r²SCAN+rVV10 predicts that the Co(Pt) defect (next to 3 In and 9 Pt) in Pt5In (P-62m) (3.33% Co doping) has a density of states within about 0.4 eV of the Fermi level of 0.861 states/eV per atom, a spin polarisation near the Fermi level of -10.00 %, a net spin moment of the cell of 3.511 μB and a largest spin moment on one atom of 2.270 μB.

GGA-PBEsol gives CoPt4Pd (P4/mmm) a density of states within about 0.2 eV of the Fermi level of 1.408 states/eV per atom, a spin polarisation near the Fermi level of -11.02 %, a largest spin moment on one atom of 2.035 μB, a shear modulus (Hill average) of 88.25 GPa, a Young's modulus (Hill average) of 238.1 GPa and an elastic constant C11 of 448.2 GPa.

r²SCAN+SOC gives the (110) surface of La3Ga2Ge4 (C2/m) (t_film = 12.0 Å) a density of states within about 0.2 eV of the Fermi level of 0.344 states/eV per atom.

MS0 predicts that the (010) surface of Pd3Au4 (Immm) (t_film = 3.9 Å) (remark: doubtful: it includes the strain energy of another functional's geometry) has a surface energy of 1.5 J/m².

GGA-PBEsol predicts that K3AgH4 (Imm2) has a formation energy of -0.1 eV per atom.

r2SCAN meta-GGA gives Zr2RhNiCu2In2 (P-4m2) a density of states within about 0.4 eV of the Fermi level of 0.545 states/eV per atom.

Measurements on AgInSe2 (I-42d) find a band gap of 1.24 eV (chalcopyrite, direct). B1WC gives chalcopyrite AgInSe2 (I-42d) a calculated widest gap near the Fermi level of 0.932 eV and a calculated gap between filled and empty levels of 0.932 eV.

When CdSe0.8Te0.2 (alloy, P63mc) is measured, the band gap is 1.56 eV (film, optical absorption). HSE03 gives the (100) surface of Cd5Se4Te (I-4) (9.7 Å film) a calculated smallest direct gap of 1.651 eV.

HSE06 hybrid DFT gives the (110) surface of Mg4ZnGa (P4/mmm) (9.2 Å film) a calculated band gap of 0.0 eV.

HSE06 hybrid DFT gives the F(i)^× defect in In3Ga4P5As2 (Cm) (42-atom supercell) a calculated gap between filled and empty levels of 0.000 eV.

HSE06 hybrid DFT gives the (001) surface of UWC2 (Pnma) (t_film = 16.5 Å) a density of states within about 0.2 eV of the Fermi level of 0.421 states/eV per atom.

r2SCAN meta-GGA predicts that the (110) surface of Cd2SeTe (I-42d) (6.7 Å film) has a surface energy of 0.3 J/m².

HISS predicts that the (001) surface of Mg5Pt2 (C2/c) (t_film = 7.5 Å) has a calculated band gap of 0.0 eV.

DFT-LDA predicts that Ir substituting for Co (site 1 of 2) in LaYCo2 (C2) (1 in 14) (remark: doubtful: it includes the strain energy of another functional's geometry) has a substitution energy of -1.2 eV.

PET-OMat-S (machine-learned potential) gives In2Au4BiSb (Pmm2) a volume of 24 Å³ per atom.

r2SCAN meta-GGA predicts that the Ag(Mg) defect in MgLaSn (P63/mmc) (1 in every 12 substituted) has a lattice constant a of 4.964 Å, a lattice constant c of 7.819 Å, a mean distance from the doped site to its 3 nearest neighbours of 2.862 Å and a change in volume per atom of -0.226 %.